First-principles data

cubic Co3NiRu4 (Im-3m), on the lattice of Co3NiMn4 by PBEsol => DOS within ~0.2 eV of EF 1.577 states/eV per atom, spin polarization near the Fermi level -52.50 %, largest atomic spin magnetic moment 1.182 μ_B
orthorhombic Ir2RhZn (Pmm2) by PBEsol => DOS within ~0.2 eV of EF 0.869 states/eV per atom, Fermi-surface average of vF 3.426 10⁵ m/s, arithmetic mean of the Voigt and Reuss shear moduli 119.1 GPa, aggregate Young's modulus Y (VRH) 312.7 GPa, orientationally averaged unscreened plasma frequency 5.143 eV, orientationally averaged ρλ figure of merit 8.441 10⁻¹⁶ Ω m²
tetragonal CaAuZn2Sn (I4mm), on the lattice of CaAuZn2Ge by HSE12s => DOS within ~0.2 eV of EF 0.320 states/eV per atom
W (Im-3m), +2.25% uniaxial strain along [110], other dimensions held by OFR2 => DOS within ~0.2 eV of EF 0.445 states/eV per atom, Fermi-surface average of vF 8.014 10⁵ m/s, orientationally averaged unscreened plasma frequency 7.367 eV, orientationally averaged ρλ figure of merit 8.710 10⁻¹⁶ Ω m², energy relative to the unstrained structure 11.75 meV/atom, longitudinal stress in uniaxial tension (+) or compression (−) 10.63 GPa; vs observed: W (Im-3m): product of resistivity and mean free path 10.1 10⁻¹⁶ Ω m² (film, by Fuchs' model, Fuchs-Sondheimer fit of resistivity against thickness); unstrained W (Im-3m): plasma energy 6.2 eV (295 K, Drude fit)
hexagonal La2Zn2GeSn (P-6m2) by PBEsol => DOS within ~0.2 eV of EF 0.769 states/eV per atom, arithmetic mean of the Voigt and Reuss shear moduli 49.48 GPa, aggregate Young's modulus Y (VRH) 121.2 GPa, C11 156.2 GPa, C12 48.94 GPa, C13 43.61 GPa
hexagonal Ba2Zn2SiPb (P-6m2), +1.5% shear strain between [1-100] and [11-20] by r2SCAN+rVV10 => DOS within ~0.2 eV of EF 0.276 states/eV per atom, energy relative to the unstrained structure 0.716 meV/atom, τ 0.483 GPa
tetragonal La2PdZnAs2O2 (P-4m2), +0.8% biaxial strain in the (110) plane by r2SCAN => DOS within ~0.2 eV of EF 0.446 states/eV per atom, energy relative to the unstrained structure 0.976 meV/atom, direction-averaged in-plane stress σip (positive for tension) 1.001 GPa
tetragonal Ti2CuSn (P4/mmm) by optPBE-vdW => DOS within ~0.2 eV of EF 1.068 states/eV per atom, Fermi-surface average of vF 2.781 10⁵ m/s
rock-salt ZrN (Fm-3m) by PBEsol => DOS within ~0.2 eV of EF 0.325 states/eV per atom, Fermi-surface average of vF 10.39 10⁵ m/s
tetragonal Ta3S2 (I4/mmm) by vdW-DF-cx => DOS within ~0.2 eV of EF 0.529 states/eV per atom
tetragonal Ca3AgIn2 (P4/mmm) by r2SCAN (remark: doubtful) => DOS within ~0.2 eV of EF 0.479 states/eV per atom
rhombohedral Li2BaMg2Ga2 (R-3m), on the lattice of Li2BaMg2Si2 by LDA => DOS within ~0.2 eV of EF 0.693 states/eV per atom
tetragonal VNbWC3 (I4mm), +1.5% uniaxial strain along [100] by PBEsol => DOS within ~0.2 eV of EF 0.481 states/eV per atom, energy relative to the unstrained structure 3.176 meV/atom, longitudinal stress in uniaxial tension (+) or compression (−) 6.732 GPa
hexagonal ZnRuAs (P-62m) by LDA => DOS within ~0.2 eV of EF 0.455 states/eV per atom
TiTe4 (P4/mcc) by LDA => DOS within ~0.2 eV of EF 0.249 states/eV per atom
monteponite (CdO) by vdW-DF-cx => DOS within ~0.2 eV of EF 0.235 states/eV per atom, Fermi-surface average of vF 2.357 10⁵ m/s
tetragonal NiCu3 (I4/mmm) by HSE06 => DOS within ~0.2 eV of EF 0.275 states/eV per atom, Fermi-surface average of vF 9.057 10⁵ m/s
cubic Ra2ZnSO6 (Fm-3m) by r2SCAN => DOS within ~0.2 eV of EF 0.342 states/eV per atom
BaLaCu2Ge2 (P-3m1) by HSE06 => DOS within ~0.2 eV of EF 0.363 states/eV per atom
tetragonal LaCoAl6 (P4/mmm) by r2SCAN-L => DOS within ~0.2 eV of EF 0.413 states/eV per atom
hexagonal IrPd (P-6m2) by HSE06 => DOS within ~0.2 eV of EF 1.173 states/eV per atom
CrB-type YGe by PBEsol => DOS within ~0.2 eV of EF 0.491 states/eV per atom, Fermi-surface average of vF 4.634 10⁵ m/s
In3Ga2AsSb4 (R3m) by r2SCAN => DOS within ~0.2 eV of EF 0.026 states/eV per atom
Hf3Se4Te2 (C2/m), -1.5% biaxial strain in the (100) plane by HSE06+D3(BJ) => DOS within ~0.2 eV of EF 0.045 states/eV per atom, energy relative to the unstrained structure 3.697 meV/atom, direction-averaged in-plane stress σip (positive for tension) -1.549 GPa